First-principles data

cubic SnHgTa₆ [Pm-3] / SevenNet-l3i5 (machine-learned potential) / enthalpy of formation 0.07 eV per atom
monoclinic Bi₄Sb₄Se₅STe₆ [Pm] / LDA (remark: doubtful: the gap is so narrow that the bands may be inverted) / hole effective mass (harmonic mean over directions) 0.195 m0
rhombohedral Ni₂Al₃ [R-3m], (0001)-oriented surface, 9.9 Å thick / AM05 / electronic density of states near the Fermi level (within about 0.2 eV) 0.467 states/eV per atom
Ti2CN [Pmmn] / PBEsol / unit-cell edge length a 3.007 Å / b-axis lattice constant 4.249 Å / c lattice constant 6.028 Å / mass density 5.250 g/cm^3 / average distance from each atom to its closest neighbor 2.115 Å / shortest interatomic distance d_min 2.106 Å
B1 zinc monoxide, (110)-oriented surface, 10.7 Å thick / PBE / average distance from each atom to its closest neighbor 2.097 Å / slab thickness between the outermost nuclei 9.075 Å / shortest interatomic distance d_min 2.051 Å
Ta6CN2 [P312] / PBE / enthalpy of formation -0.84 eV per atom
TaW3S6Te2 [P3m1], neutral Te vacancy (next to 3 W), 36-atom cell / optB86b-vdW (remark: doubtful) / electronic density of states near the Fermi level (within about 0.4 eV) 0.269 states/eV per atom
MnVP2 [Pmn21], (100) surface, 9.2 Å film / AM05 (remark: doubtful) / electronic density of states near the Fermi level (within about 0.2 eV) 0.863 states/eV per atom
elemental iron, (0001)-oriented film, ~10 Å thick / PBE (remark: doubtful) / electronic density of states near the Fermi level (within about 0.2 eV) 1.675 states/eV per atom
Hf2ZrMoC4 [C2/m] / PBE / shortest interatomic distance d_min 2.244 Å
tetragonal In₃PAs₂ [I-4m2] / HSE06 / computed electronic band gap 0.69 eV [experiment: In3PAs2 (alloy, F-43m): band gap 0.7 eV (0 K, transmission edge and photoluminescence)]
NiFe₄, (001)-oriented film, roughly 7 Å in thickness, outermost Fe sites occupied by Mn / PBEsol (remark: doubtful) / workfunction 4.58 eV
hexagonal MoW₂C₃ [P-6m2], neutral W antisite on the Mo site (W_Mo), 24-atom host supercell / r2SCAN / average outward displacement of the defect's nearest neighbors -0.004 Å / greatest distance moved by any host atom 0.005 Å
Ti3CN2 [P-3m1], (10-10) surface, 10.5 Å film / PBE / electronic density of states near the Fermi level (within about 0.2 eV) 0.397 states/eV per atom
Pb6S3Se2Te [C2/m] / PBEsol / unit-cell edge length a 14.16 Å / b-axis lattice constant 4.274 Å / c lattice constant 12.14 Å / mass density 8.120 g/cm^3 / average distance from each atom to its closest neighbor 2.976 Å / β (conventional cell) 115.2 deg
orthorhombic aluminum orthoniobate [Pbcn] / r²SCAN+rVV10 / volume 10.0 Å³ per atom
LiCuO [I4/mmm], (100) surface, 8.5 Å film / PBE+D3 (remark: doubtful: it includes the strain energy of another functional's geometry) / surface formation energy 2.59 J m-2
wurtzite aluminium nitride [P6₃mc], (10-10)-oriented surface, 8.1 Å thick / PBEsol / surface formation energy 2.31 J m-2
cubic AlAgLi₂ [F-43m] / LDA / electronic density of states near the Fermi level (within about 0.4 eV) 0.330 states/eV per atom
C [Fd-3m], (111) surface, 12.3 Å film, hydrogen-capped / r2SCAN / E_vac − E_VBM 3.58 eV
cubic ordered In₀.₇₅Ga₀.₂₅P [P-43m] / PBE / computed electronic band gap 0.62 eV [experiment: In0.75Ga0.25P (P63mc): band gap 1.6 eV (nanostructure, 10 K, photoluminescence assigned to band-to-band emission)]
MoTi, (001)-oriented film, film thickness ~10 Å, {211}-oriented with respect to the parent cubic axes, Al in place of the outermost Ti / PBE / workfunction 4.42 eV
tetragonal rutile tin(IV) oxide, (001)-oriented surface, 4.8 Å thick / PET-OMat-S (machine-learned potential) / surface formation energy 1.92 J m-2
hexagonal Al₂CuAgO₄ [P-6m2], (11-20)-oriented surface, 4.4 Å thick / PBE / electron affinity 3.63 eV
monoclinic ordered Hf₀.₅Ti₀.₅O₂ [P2₁/m] / HSE06 / computed widest gap in the density of states around E_F 4.452 eV / computed E_LUMO − E_HOMO 4.452 eV [experiment: Hf0.5Ti0.5O2 (orthorhombic, Pbcn): optical gap 3.42 eV (film, annealed, indirect allowed transition, XPS Hf:Ti 0.38:0.62, optical absorption)]
cubic SnPd₂Li [Fm-3m], Cu incorporated on the Pd sublattice (Cu_Pd), 1 out of 16 / r2SCAN / electronic density of states near the Fermi level (within about 0.4 eV) 0.364 states/eV per atom
NiAs-type nickel sulphide, Cu incorporated on the Ni sublattice (Cu_Ni), 5.56% Cu doping / PBEsol / electronic density of states near the Fermi level (within about 0.4 eV) 0.698 states/eV per atom
monoclinic Mg₈Cd₂S₈TeSe [Pm] / PBEsol / volume 24.3 Å³ per atom
orthorhombic barium metatantalate [Pbam] / SevenNet-l3i5 (machine-learned potential) / enthalpy of formation -3.01 eV per atom
cubic lithium zinc nitride [F-43m], (110)-oriented surface, 5.2 Å thick / PET-MAD-S 1.6 (machine-learned potential) / surface formation energy 1.20 J m-2
trigonal Bi₅SbSe₃Te₃ [P3m1], Co incorporated on the Bi sublattice (Co_Bi) (site 1 of 5), 6.67% Co doping / HSEsol (remark: doubtful: the step to a band edge, which was taken from another method's bands, may not hold here) / computed E_LUMO − E_HOMO 0.054 eV
orthorhombic Ge₃Si₂C [Imm2], Bi incorporated on the Ge sublattice (Bi_Ge) (next to 2 C), 6.67% Bi doping / LDA / electronic density of states near the Fermi level (within about 0.4 eV) 0.119 states/eV per atom